HSE06 predicts that SrGa2O4 (space group C2, monoclinic) has a calculated E_g of 4.66 eV. Measurements on SrGa2O4 (phase not stated) find an optical gap of 4.7 eV (optical absorption).
r²SCAN predicts that SrZnO2 (space group Pnma, orthorhombic) has a calculated E_g of 2.77 eV. As measured, SrZnO2 (Pnma) has a band gap of 3.95 eV (nanostructure, optical absorption edge).